BiS₄V (space group P2/m), -1.5% uniaxial strain along [010]; PBE+D3(BJ); volume: 20.0 Å³ per atom
ordered Mo₀.₂₅W₀.₇₅ (space group Fm-3m), -1% biaxial strain in the (001) plane; EAM (force field); volume: 15.7 Å³ per atom
Al₄As₄BiIn₂P (space group P3m1); r²SCAN; volume: 25.5 Å³ per atom
AgInMg₂Se₄ (space group Cm); MACE-MPA-0 (machine-learned potential); volume: 28.1 Å³ per atom
SnGe (space group R-3m), -4.5% biaxial strain in the (11-20) plane; GFN1-xTB (tight binding); volume: 27.5 Å³ per atom
NaH (space group Fm-3m); PBE+D3; volume: 13.4 Å³ per atom [expt.: volume = 14.53 Å³/atom (diffraction)]
HO₂Sc (space group R-3m); r2SCAN+D3(BJ); volume: 10.0 Å³ per atom
B1 MnO; LAK (remark: not the ground state); volume: 11.3 Å³ per atom [expt.: volume = 10.97 Å³/atom (diffraction)]